Computed values

r2SCAN+rVV10 gives GaTaMo2Te3 [P2_1/m, #11] (remark: without spin-orbit coupling) a theoretical band gap of 0.0 eV.

PET-MAD corrected by r2SCAN+rVV10, by classical dynamics predicts that Ba3TaF11 [Cmc21] (element: F, temperature: 800, vacancies: 0) (remark: from a line fitted to a curved Arrhenius plot) has a F diffusion activation energy E_a (pristine crystal, MD with a DFT-corrected MLIP) of 0.85 eV.

r2SCAN predicts that the (201) surface of TiRhSi [Pnma, #62] has a surface energy of 2.4 J m-2.

r2SCAN predicts that Sr5LaAlHf3Ge2O18 [Cm, #8] (remark: without LO-TO splitting) has a highest-frequency Γ mode without LO–TO splitting of 825 cm-1.

r2SCAN predicts that KLi2Ti4Si8O24 [P-1, #2] has a bulk modulus of 57 GPa.

HSE06 predicts that Cs3GaCrN4 [Pnna, #52] has a theoretical band gap of 1.8 eV.

PBEsol predicts that Zr6GeBiN2 [Pmmn, #59] has a modulus of rigidity (G) of 73 GPa and a Young's modulus E of 188 GPa.

r2SCAN gives the neutral lithium vacancy in Li4Ag11Al [I4/mmm, #139] a total magnetic moment difference (cell with one vacancy minus perfect cell) of 0.00 μ_B.

r2SCAN predicts that Cs8Li4Ge12SbAs3 [R3] has a modulus of rigidity (G) of 12 GPa and a Young's modulus E of 29 GPa.

r2SCAN predicts that the (111) surface of Y2Ge2O7 [C2/m, #12] has a surface energy of 1.2 J m-2.

r2SCAN gives Lu4Ga12H [C2/m, #12] (without spin polarization) a formation energy from the elements of -0.4 eV/atom.

r2SCAN+U gives Rh2O3(II)-type Fe2O3 [Pbcn] a bulk modulus of 215 GPa. Experimentally, Fe2O3 (R-3c) has a bulk modulus of 231 GPa (powder, X-ray diffraction under hydrostatic compression below 30 kbar).

r2SCAN predicts that Pd2ZnAl [I4/mmm] has a bulk modulus of 166 GPa.

r2SCAN predicts that the (110) surface of Li8Sr [I4/mmm, #139] has a work function φ of 2.6 eV.

r2SCAN+rVV10 predicts that CoSbTe2 [Immm, #71] has a net magnetization of 0.2 μB/atom.

r2SCAN gives BaCo2P2 [I4/mmm, #139] a volumetric mass density of 5.90 g/cm3, an energy above the lowest-energy combination of other phases of -92 meV atom⁻¹, an E_coh per atom of 4.51 eV/atom and a DOS at the Fermi level of 0.48 per eV per atom.